Simulation summary

| Formula | Symmetry | Theory | B_0 [GPa] | expt. |
|---|---|---|---|---|
| lead cadmium sulfide (PbCd4S5) | I4/mmm, #139 | PET-MAD-S 1.6 (machine-learned potential) | 70 | - |
| Pb2HfSnO6 | P4/m | SevenNet-0 (machine-learned potential) | 157 | - |
| magnesium cobalt oxide (MgCo5O6) | Cm, #8 | MACE-MPA-0 (machine-learned potential) | 154 | - |
| yttrium cadmium aluminum sulfide (Y3CdAlS7) | P63, #173 | PET-MAD-S 1.6 (machine-learned potential) | 58 | - |
| Fe4Co2PtNi intermetallic | Amm2, #38 | PET-OMat-S (machine-learned potential) | 181 | - |
| RbGeI3 | Pm-3m | r²SCAN | 20 | - |
| Zn7S4Se3 | R3m | PET-OMAD-S+D3(BJ) (machine-learned potential) | 75 | - |
| scandium indium nitride (ScInN2) | C2/m, #12 | PET-OMAD-S (machine-learned potential) | 181 | - |
| ω-Zr | P6/mmm, #191 | PBEsol | 101 | bulk modulus = 104 GPa (ultrasonic interferometry at 6.9-10.9 GPa) |
| tin germanide (SnGe7) | P-43m, #215 | PBE | 54 | - |
| FeAu2Ni4 intermetallic | R-3m, #166 | MACE-MPA-0 (machine-learned potential) | 166 | - |
| Al3BP2As2 | Pmm2, #25 | PBE | 85 | - |